DFT results

1. MgGa2Br8 in P-3m1: HSE06 hybrid DFT calculated least direct gap 3.25 eV
2. SbOBr in Cmcm: HSE06 hybrid DFT calculated least direct gap 1.62 eV
3. monoclinic Hg2O4W in C2/c: r2SCAN+rVV10 calculated least direct gap 2.15 eV
4. tetragonal BrHgI in P42mc: r2SCAN+D4 calculated least direct gap 1.49 eV; vs expt.: BrHgI (alloy, Cmc21): band gap 2.7 eV (approximate absorption edge from UV-vis diffuse reflectance)
5. orthorhombic BF4In in Pbcn: HSE06 hybrid DFT calculated least direct gap 5.51 eV
6. orthorhombic Li2MgSnTe4 in Pmn21: r2SCAN+rVV10 calculated least direct gap 1.54 eV
7. hexagonal KLi12NaS7 in P-6: HSE06 hybrid DFT calculated least direct gap 4.92 eV
8. monoclinic Zn(HCO2)(OH) in Cc: HSE06 hybrid DFT calculated least direct gap 6.64 eV